First-principles data

- wurtzite AlN, substitutional C on the N site, doped at 1 in 24, biaxially strained by +2.4% in the (0001) plane: PBE total spin moment ms of the cell 1 Bohr magnetons, largest single-site spin moment (m_max) 0.276 Bohr magnetons
- Al2Rh (P4/mmm): PW91 N(E) within ~0.4 eV of EF 0.380 states/eV per atom
- perovskite YTiO3 (Pnma), (1 0 0) face, film thickness 8.6 Å: PBE ⟨dNN⟩ 2.016 Å, distance between the top and bottom atomic planes of the slab 7.478 Å, shortest interatomic distance d_min 1.846 Å
- In2GaB3N3P3 (P31m): r2SCAN harmonic average of the effective mass of holes over crystal directions 0.335 m_0, shear modulus (VRH average) 93.23 GPa, E_Hill 231.3 GPa, highest Γ-point phonon frequency of the simulation cell 892.1 cm^-1, mixing energy relative to InBNP and GaBNP in the P3m1 structure -3.165 meV atom⁻¹
- Zr2NbMoC4 (C2/m): PBEsol (remark: doubtful: it includes the strain energy of another functional's geometry) formation energy from the elements -0.65 eV/atom
- PtNiGeSi (P4mm), (1 1 0) face, film thickness 4.7 Å: PBE (remark: doubtful: it includes the strain energy of another functional's geometry) surface energy σ 0.54 J/m2
- NiTi, (010) thin film, thickness ≈ 10 Å, Co substituted for the outermost Ni: rev-vdW-DF2 N(E) within ~0.2 eV of EF 1.105 states/eV per atom
- ordered K0.25Na0.75In0.5Al0.5 (P-4m2): PBE (remark: doubtful: it includes the strain energy of another functional's geometry) formation energy from the elements 0.08 eV/atom
- rock-salt TiN (Fm-3m), (001) surface, 8.3 Å film: rev-vdW-DF2 electron work function 2.99 eV [lab value: TiN (Fm-3m): work function 4.6 eV]
- Al4BAs4Sb (Cm), Zn substituting for Al (site 3 of 4), 25% Zn: PBE computed occupied-unoccupied gap 0.000 eV
- ordered In0.5Ga0.5P (P3m1), (11-20) face, film thickness 4.0 Å: r2SCAN electron affinity χ 3.71 eV
- NaGeNO (Pca21), (1 0 0) face, film thickness 11.2 Å: MACE-MPA-0+D3(BJ) (machine-learned potential) surface energy σ 1.22 J/m2
- Hf2TiNbO8 (I-4m2): MACE-MPA-0 (machine-learned potential) shear modulus (VRH average) 71.75 GPa, E_Hill 196.8 GPa, highest Γ-point phonon frequency of the simulation cell 664.7 cm^-1, ν (Hill average) 0.371, longitudinal wave velocity of the polycrystalline aggregate 6.519 km/s, vt (polycrystal) 2.951 km/s
- ordered W0.75Mo0.25SeTe0.75S0.25 (Pm): HSEsol (remark: doubtful: it includes the strain energy of another functional's geometry) mixing energy relative to W3MoSe4Te4 and W3MoSe4S4 in the Pm structure 16.07 meV atom⁻¹
- rhombohedral BN, freestanding sheet, 2-layer: PBE (remark: doubtful) electron affinity χ 1.27 eV [lab value: BN (cubic, F-43m): electron affinity -0.3 eV]
- In, (001) thin film, ~12 Å thick: PBEsol (remark: doubtful) N(E) within ~0.2 eV of EF 0.479 states/eV per atom
- Na4RuPtSb4 (P-1), neutral Sb vacancy, 30 atoms per supercell, pure elements as reference: PBE formation enthalpy 1.29 eV
- Na5Ag3Se4 (P-43m): r2SCAN harmonic average of the effective mass of holes over crystal directions 0.391 m_0, mixing energy relative to Na2Se and Ag2Se in the Fm-3m structure -5.524 meV atom⁻¹
- ordered YTa0.5Nb0.5O4 (P1): r2SCAN+rVV10 harmonic average of the effective mass of holes over crystal directions 1.857 m_0, mixing energy relative to YNbO4 and YTaO4 in the P21 structure 0.426 meV atom⁻¹
- MgAl5 (C2/m), (0 1 0) face, film thickness 7.3 Å: r2SCAN N(E) within ~0.2 eV of EF 0.441 states/eV per atom
- BiVS4 (P-6m2): PBE+D3(BJ) unit cell dimension a 3.407 Å, cell parameter along the c axis 12.00 Å
- ordered Hf0.75Zr0.25O2 (P-42m), substitutional Sc on the Hf site (site 2 of 2), 1 of 6 replaced: PBEsol (remark: doubtful) total spin moment ms of the cell 0.226 Bohr magnetons, largest single-site spin moment (m_max) 0.015 Bohr magnetons
- Al3SbAs2 (P3m1), (11-20) surface, 6.3 Å film: WC (remark: doubtful: it includes the strain energy of another functional's geometry) surface energy σ 0.76 J/m2
- Ga3AsP2 (P4mm): PBE+D4 (remark: doubtful: it includes the strain energy of another functional's geometry) formation energy from the elements -0.09 eV/atom
- SiC (Ama2), (1 0 0) face, film thickness 5.7 Å: optB86b-vdW (remark: doubtful: it includes the strain energy of another functional's geometry) surface energy σ 0.17 J/m2 [lab value: SiC (phase not stated): mean surface energy 2.8 J/m² (ceramic)]
- NbWTe4 (Cm), freestanding sheet, 1-layer-thick film: PBE computed bandgap energy 0.00 eV
- VSnSe4 (C2/m), freestanding sheet, 2-layer: LDA (remark: doubtful) electron work function 5.67 eV
- ordered Sn0.5Si0.5O2 (P-421m), (1 0 0) face, film thickness 4.5 Å: PBE IP 7.92 eV
- ScGe2SbTe5 (P3m1): HSE06 computed largest gap near EF 0.687 eV, computed occupied-unoccupied gap 0.687 eV
- Li2Mg (Cmcm), (1 0 0) face, film thickness 7.3 Å: r2SCAN+D3(BJ) electron work function 3.33 eV
- Ag6ZnIn (P4/mmm), neutral In vacancy, cell size N_atoms = 32: PBE N(E) within ~0.4 eV of EF 0.301 states/eV per atom
- C (Fmmm), freestanding sheet, 3-layer: LDA electron work function 4.52 eV [lab value: C (graphene, P63/mmc): work function 4.6 eV (monolayer)]